First-principles data

optB86b-vdW gives Cu₃AsS₄ [P4̄3m] ((111)-plane biaxial strain: +3%, cell clamped out of plane) a computed VBM–CBM gap of 0.00 eV. When unstrained Cu3AsS4 (phase not stated) is measured, the band gap is 1.24 eV (298 K).
HSE predicts that In₂FeMn [Fm3̄m] has a computed VBM–CBM gap of 0.00 eV.
r²SCAN gives AlNiZnHf [F4̄3m] (remark: doubtful: two programs disagree under PBEsol) a room-temperature resistivity of 26.9 μΩ-cm.
r²SCAN predicts that WCr₂ [Fmmm] has an average volume per atom of 13.0 Å3/atom.
DFT-LDA predicts that AuNi₄Sc [F4̄3m] has an average volume per atom of 12.3 Å3/atom.
PET-OMAD-S (machine-learned potential) predicts that VAlO₄ [Cmcm] has a compression modulus of 110 GPa.
GGA-PBEsol gives Si9Ge3N16 [P1] a ΔH_f of -0.95 eV per atom.
PET-OMAD-S+D3(BJ) (machine-learned potential) predicts that HI [Cmc2₁] (at 1 gigapascals) has an average volume per atom of 21.1 Å3/atom. In the lab, HI (C2/c) at ambient pressure shows a volume of 28.91 Å³/atom (diffraction).
MACE-MPA-0 (machine-learned potential) predicts that GaAgSr₂ [Amm2] (remark: doubtful: it relaxed to a cell whose proportions differ from the given one's by over 8%) has a ΔH_f of -0.33 eV per atom.
GGA-PBEsol gives PtNb₂Ta₂ [Cm] a lowest zone-center optical phonon frequency (negative if imaginary) of 105.2 1/cm.
r²SCAN predicts that MgPb2SnTe2S2 [P2/m] (remark: doubtful: the cell and its end members may not have kept one structure) has a ΔH_mix relative to MgPb₂SnTe₄ (P2/m) and MgPb₂SnS₄ (P2/m) of 88.91 meV/atom.
GGA-PBEsol predicts that ordered Ti₀.₅Zr₀.₅S₀.₅Se₁.₅ [P3m1] (remark: doubtful: it includes the strain energy of another functional's geometry) has a ΔH_f of -1.13 eV per atom.
GGA-PBEsol predicts that ScInS2 [R3m] has a ΔH_f of -1.35 eV per atom.
GGA-PBEsol predicts that SrBi2Ga2O7 [R32] has a ΔH_f of -1.78 eV per atom.
GGA-PBEsol gives SnMgAgNaS₄ [I4̄] (remark: doubtful) a hole effective mass (harmonic mean over directions) of 0.692 m0.
DFT-LDA gives SnIn₂F₄ [I4/mmm] (in the In₂PbF₄ lattice) (remark: without LO-TO splitting) a highest phonon wavenumber at q = 0 (without LO–TO splitting) of 334 1/cm.